DFT results

Compound & Space group & expt. & Functional & Remark & E_form [eV/atom] \\
\hline
Mo₂S₈TaTi & P6̄m2 & - & r2SCAN+rVV10 & - & -1.18 \\
Ge₂S₃Sn & Pmmn & - & r2SCAN & - & -0.25 \\
CSc₂SnY & P4/mmm & - & HSE06 & - & -0.85 \\
MnNi2Al & P4/mmm & MnNi2Al (alloy, Pm-3m): formation enthalpy -128 kJ/mol (high-temperature direct reaction calorimetry) & PET-OMat-S (machine-learned potential) & - & -0.38 \\
Ta3NbRu2 & P-1 & - & PBEsol & - & -0.25 \\
BaSrScRuO6 & F-43m & - & PBEsol & not the ground state & -2.56 \\
Al₅As₄Bi₃Ga₂ & R3m & - & PBEsol & - & -0.13 \\
CuPdRh₆ & C2 & - & OFR2 & doubtful: it includes the strain energy of another functional's geometry & 0.06 \\
Ti6IrCo & I4/mmm & - & r2SCAN & doubtful: it includes the strain energy of another functional's geometry & -0.37 \\
GeOPb₃ & Pm3̄m & - & PBEsol & - & -0.20 \\
Cu₂Ru & Cmcm & - & RPA@r2SCAN & - & 0.27 \\
GeO₄V & I4̄ & - & r2SCAN+D3(BJ)-ATM & - & -2.06 \\
AgCoPt₄Ru₂ & P4/mmm & - & optB88-vdW & doubtful: it includes the strain energy of another functional's geometry & 0.15 \\
Ni₄Si₆Y & I4̄2m & - & rSCAN & doubtful: it includes the strain energy of another functional's geometry & -0.42 \\
PtS₂Se₂Ta & C2/m & - & rev-vdW-DF2 & - & -0.60 \\
Ni₃PdPt₂ & P3m1 & - & WC & doubtful: it includes the strain energy of another functional's geometry & 0.04 \\
AlAsHNa & P6₃mc & - & HSE06 & - & -0.52 \\
PdZr & P4/nmm & PdZr (Cm): formation enthalpy -122.6 kJ/mol (high-temperature mixing calorimetry at 1400 K) & MS-PBEl & - & -0.63 \\
NiRhRu₄ & P3m1 & - & HSE06 & - & 0.12 \\
Al₃AsB₃N₃P₂ & P1 & - & PBEsol & - & -0.46 \\
C₁₈H₁₂N₂O₂ & P1̄ & - & HSE06+D3(BJ) & - & -0.12 \\
NbPt₃S₃Se₅ & P3m1 & - & optB86b-vdW & doubtful: it includes the strain energy of another functional's geometry & -0.50 \\
ClGaS & R3m & - & RPA@r2SCAN & - & -1.13 \\
Fe₈MnPd₃ & Pmmm & - & MS1 & - & -0.04 \\